{"compound": "rutile TaO2", "space_group": "P42/mnm", "lab value": "TaO2 (I41/a): volume 11.31 Å³/atom (diffraction)", "method": "GGA-PBEsol", "volume [Å³ per atom]": 11.7}
{"compound": "Li2ClI", "space_group": "No. 166", "method": "DFT-LDA", "calculated smallest direct gap [eV]": 3.148}